Calculated properties

DFT-PBEsol gives GeSi$_{9}$ (Imm2) (on the lattice of SnSi9) an average distance from each atom to its closest neighbor of 2.392 Å and a mean bond length between the Ge site and its 4 nearest neighbours of 2.429 Å. DFT-PBEsol predicts that Ba3GeSe5 (I4/mcm) has an electron effective mass m* of 0.52 m₀. hybrid DFT (HSE06) predicts that Zn$_{3}$CuAgLa (P$\bar{6}$m2) has a calculated band-gap energy of 0.00 eV. DFT-PBEsol predicts that Zr$_{2}$CuSb$_{3}$ (P$\bar{4}$m2) has a V/N of 21.4 Å³/atom. Experimentally, it has a volume of 22.51 Å³/atom (diffraction). DFT (r2SCAN) gives CdLi$_{2}$GeSe$_{2}$Te$_{2}$ (Fmm2) (remark: without LO-TO splitting) a maximum zone-center phonon frequency (no LO-TO splitting) of 362 1/cm. PET-OMat-S (machine-learned potential) predicts that Sr5Mg (P4/mmm) has a V/N of 48.9 Å³/atom. hybrid DFT (HSE06) predicts that AuPt$_{4}$ (C2/m) has a V/N of 15.6 Å³/atom. DFT-PBEsol predicts that Bi$_{2}$Rh$_{2}$SeS (P2$_{1}$) (remark: doubtful) has a static k value of 41.3. hybrid DFT (HSE06) gives WTiS$_{2}$Te$_{2}$ (P$\bar{6}$m2) (+1% uniaxial strain along [11-20]) a highest spin magnetic moment among all atomic sites of 0.076 Bohr magnetons. DFT (r2SCAN) gives In$_{2}$AlLaO$_{6}$ (R$\bar{3}$) (remark: doubtful: two programs disagree under PBEsol) a birefringence Δn (n$_{e}$ − n$_{o}$) of -0.026. PET-OMat-S (machine-learned potential) predicts that AgCo$_{2}$Ti$_{2}$ (Immm) (remark: without LO-TO splitting) has a maximum zone-center phonon frequency (no LO-TO splitting) of 309 1/cm. DFT-PBEsol gives Al$_{3}$Fe$_{2}$Mn (P4/mmm) a bulk modulus B of 176 GPa. PET-OMat-S (machine-learned potential) gives Al$_{4}$In$_{3}$P$_{4}$As$_{3}$ (R3m) (at 3 GPa) a V/N of 23.3 Å³/atom. DFT (LDA) predicts that CoIrNb (P6$_{3}$/mmc) (+3.6% uniaxial strain along [11-20]) has a N(E) within ~0.2 eV of E$_{F}$ of 0.795 states/eV per atom, a ΔE vs. the undeformed cell of 18.53 meV atom⁻¹ and a uniaxial stress (+ tensile, − compressive) of 12.28 GPa. SCAN predicts that SnSi$_{3}$ (P$\bar{4}$m2) (-1.5% uniaxial strain along [100]) has a V/N of 23.0 Å³/atom. hybrid DFT (HSE06) gives Cd$_{4}$As$_{3}$P$_{5}$ (P2) (remark: doubtful: it includes the strain energy of another functional's geometry) a mixing enthalpy with respect to I4122 CdAs$_{2}$ and I4122 CdP$_{2}$ of 18.44 meV atom⁻¹. Stillinger-Weber (force field) gives Cd$_{4}$S$_{3}$Te (Cm) a softest optical mode frequency at q = 0 (negative if unstable) of 74.40 1/cm. DFT (LDA) predicts that Al$_{2}$Ag$_{2}$SSe$_{3}$ (C2) (+2.4% uniaxial strain along [100]) has a V/N of 22.6 Å³/atom. r2SCANh predicts that ZnBe$_{3}$RbPAs$_{2}$ (Pmm2) has a calculated band-gap energy of 1.22 eV. hybrid DFT (HSE06) gives In$_{2}$AsN (P4/mmm) (at 8 GPa) a N(E) within ~0.2 eV of E$_{F}$ of 0.254 states/eV per atom and a mean Fermi speed of 6.191 10⁵ m/s. hybrid DFT (HSE06) predicts that AlIn$_{3}$As$_{2}$Sb$_{2}$ (Cmm2) (+0.5% uniaxial strain along [010]) has a longest As bond length in the first coordination shell of 2.684 Å and an average Poisson strain of -0.132 %. LAK gives Mo3In (Cmmm) a N(E) within ~0.2 eV of E$_{F}$ of 0.573 states/eV per atom and a mean Fermi speed of 5.111 10⁵ m/s. hybrid DFT (HSE06) gives Sr2CrWO6 (I4/m) a V/N of 12.0 Å³/atom. DFT-PBEsol gives ZnCdSe2 (P3m1) (3 + 3 superlattice) an average lattice thermal conductivity at room temperature of 4.296 W/m·K, a κ$_{L}$ (⊥ c, 300 K) of 4.694 W/m·K, a c-axis lattice thermal conductivity at room temperature of 3.499 W/m·K and an average κ$_{L}$ at room temperature (isotopically pure) of 4.400 W/m·K.